{"compound": "CeN", "space_group": "Fm-3m", "method": "DFT-PBE", "bulk modulus B [GPa]": 142, "experiment": "bulk modulus = 156 GPa (with its pressure derivative fixed at 4, at room temperature, by x-ray diffraction under pressure, on a powder)"}
{"compound": "cubic CePd4Sb12", "space_group": "Im-3, #204", "method": "DFT-r2SCAN", "density [g/cc]": 7.70, "energy relative to competing phases [meV per atom]": 92, "cohesive energy E_c [eV atom⁻¹]": 3.32, "D(E_F) [per eV per atom]": 0.71}